DFT results

ordered Hf0.5Zr0.5Se5, ultrathin sheet
functional: DFT (LDA)
a-axis lattice constant: 3.640 Å
cell length b: 12.12 Å
mean nearest-neighbour distance: 2.539 Å
thickness d from the bottommost to the topmost atom: 5.029 Å

cubic strontium stannate (Pm-3m)
functional: r²SCAN0
computed energy gap: 4.45 eV
experiment: SrSnO3 (orthorhombic perovskite, Pnma): band gap = 4.27 eV (indirect)

scandium niobate (Pmn21), ε_[001] = -3%, uniaxial
functional: DFT (r2SCAN)
computed energy gap: 2.75 eV
experiment: unstrained ScNbO4 (monoclinic wolframite-type, P2/c): band gap = 4.8 eV (powder, UV-vis diffuse reflectance)

fcc titanium
functional: AM05
bulk elastic modulus: 118 GPa
experiment: Ti (α (hcp), P63/mmc): bulk modulus = 105.1 GPa

PdSe2 (Pa-3), at 3 GPa
functional: WC
mean density of states in a window of roughly ±0.4 eV centred on EF: 0.553 states/eV per atom

KMgYN2 (P-4m2), at 3 GPa
functional: mBJ
me*: 0.44 m_0

LaLuAl2O6 (R32)
functional: DFT-PBE
harmonic mean of the directional hole effective masses: 0.934 m_0

WReSeTe3 (P3m1)
functional: optB88-vdW
mean density of states in a window of roughly ±0.2 eV centred on EF: 0.519 states/eV per atom

europium telluride (Fm-3m), ε_[111] = -2%, uniaxial
functional: DFT-PBEsol
net spin moment: 3.48 Bohr magnetons per atom

1T-SnSSe
functional: GW (G0W0 from PBE)
computed energy gap: 1.39 eV
experiment: SnSSe (alloy, P-3m1): band gap = 1.59 eV (nanostructure, diffuse reflectance)

SrPbHfTiO6 (Pmm2), ε_[100] = -1.2%, uniaxial
functional: DFT-PBEsol
harmonic mean of the directional hole effective masses: 0.534 m_0
strain-induced change in total energy: 1.395 meV/atom
uniaxial tensile stress (negative in compression): -2.723 GPa

Li2SrSnS4 (I-42m), ε_[100] = +1.2%, uniaxial
functional: PBE+D3(BJ)
harmonic mean of the directional hole effective masses: 0.742 m_0
strain-induced change in total energy: 0.690 meV/atom
uniaxial tensile stress (negative in compression): 0.831 GPa

Zn3SeTe2 (Imm2)
functional: DFT (r2SCAN)
harmonic mean of the directional hole effective masses: 0.253 m_0

K2AgSbBr6 (Fm-3m)
functional: DFT (LDA)
cell volume per atom: 32.3 Å³/atom

KLaHfO4 (P4/nmm)
functional: DFT (r2SCAN)
elastic stiffness c33: 130.4 GPa
elastic stiffness c44: 37.13 GPa
Poisson's ratio (Hill): 0.301
longitudinal wave velocity of the polycrystalline aggregate: 4.973 km/s
transverse wave speed cT in a polycrystalline solid: 2.655 km/s
θD^el: 352.5 K

ZrNbCN (R3m), +2% uniaxial strain along [11-20]
functional: PET-MAD-S 1.6 (machine-learned potential)
strain-induced change in total energy: 4.821 meV/atom
uniaxial tensile stress (negative in compression): 6.668 GPa

Pb3Ti2SnO9 (P4/mmm), P = 3 GPa
functional: DFT-PBEsol
me*: 0.68 m_0

CuFe7C2 (P4/mmm), -1.5% biaxial strain in the (001) plane
functional: DFT-PBE
density of states at the Fermi level: 0.551 states/eV per atom
spin polarization around the Fermi energy: -27.30 %
largest local magnetic moment (spin contribution): 2.901 Bohr magnetons

AlB5N4P2 (P3m1)
functional: DFT (r2SCAN)
remark: doubtful: it includes the strain energy of another functional's geometry
formation enthalpy: -0.15 eV/atom

MgLiN (F-43m)
functional: DFT-PBEsol
cell volume per atom: 10.2 Å³/atom

Al3InN4 (Cm), +1.5% uniaxial strain along [010]
functional: DFT (r2SCAN)
strain-induced change in total energy: 2.179 meV/atom
uniaxial tensile stress (negative in compression): 4.119 GPa

hexagonal boron nitride, biaxial ε∥ = -2.4%, (0001) plane
functional: r²SCAN+rVV10
strain-induced change in total energy: 38.94 meV/atom
⟨σ∥⟩ (tension positive): -30.67 GPa

Hf3NbO8 (Pm-3m), biaxial ε∥ = +3%, (001) plane
functional: PET-OMat-S (machine-learned potential)
cell volume per atom: 11.4 Å³/atom

C15 Au2Na, same cell size and shape as Au2Bi
functional: DFT-PBEsol
Poisson's ratio (Hill): 0.330
longitudinal wave velocity of the polycrystalline aggregate: 2.955 km/s
transverse wave speed cT in a polycrystalline solid: 1.487 km/s
θD^el: 180.3 K